First-principles data

DFT-LDA gives C8H5ClN4 (P-1) (at 1.5 GPa) a calculated band gap of 2.33 eV. r2SCAN meta-GGA predicts that cubic ReSTe (#216) (+3% [110] uniaxial strain) has a density of 8.693 g/cm³, a mean distance to the nearest neighbour of 2.493 Å, a shortest distance from Re to its first shell of neighbours of 2.328 Å, a longest distance from Re to its first shell of neighbours of 2.334 Å and a mean transverse strain of -0.722 %. DFT (PBEsol) gives cubic Ag3TlZrS4 (#215) (+1% (001) biaxial strain, out-of-plane dimension fixed) a hole mass (harmonic mean over directions) of 0.761 m_e, an energy relative to the unstrained cell of 1.414 meV/atom and a mean in-plane stress, positive in tension of 0.915 GPa. r²SCAN+SOC predicts that weberite-type La3NbO7 (#62) (-1.2% (100) biaxial strain) (remark: doubtful) has a mean electron effective mass of 1.63 electron masses. rev-vdW-DF2 predicts that WSBr4 (P-1) has a mean electron effective mass of 2.73 electron masses. r2SCAN meta-GGA gives monoclinic Na6CdSn2 (#12) (at 2 GPa) a calculated band gap of 0.00 eV. r²SCAN+rVV10 gives trigonal La2CI2 (#164) a mean electron effective mass of 0.56 electron masses. rev-vdW-DF2 predicts that W3VSe8 (P-6m2) (+1.6% biaxial strain in the (10-10) plane) has a lattice constant c of 26.46 Å, a density of 8.072 g/cm³, a mean distance to the nearest neighbour of 2.529 Å, a shortest distance from V to its first shell of neighbours of 2.489 Å, a longest distance from V to its first shell of neighbours of 2.501 Å and a strain normal to the (10-10) plane of -0.497 %. r²SCAN+SOC predicts that orthorhombic RuPt4NiSi4 (#38) (+1% [100] uniaxial strain) has a volume of 14.3 Å³ per atom. PET-OMat-S (machine-learned potential) predicts that tetragonal Rh2ZnPtBi8 (#139) has a volume of 26.8 Å³ per atom. r2SCAN meta-GGA gives orthorhombic Ti3Sn (at 4 GPa) a lattice constant a of 5.673 Å, a lattice constant b of 10.39 Å, a lattice constant c of 4.692 Å, a density of 6.303 g/cm³, a mean distance to the nearest neighbour of 2.790 Å and a shortest distance from Sn to its first shell of neighbours of 2.836 Å. Experimentally, Ti3Sn (Cmcm) has a = 5.87, b = 10.37, c = 4.76 Å (93 K, powder X-ray diffraction, on the paper's own axes). Experimentally, Ti3Sn (P63/mmc) at ambient pressure has a density of 6 g/cm³. N12-SX gives monoclinic KNaUCl6 (#8) a largest spin moment on one atom of 1.985 μB.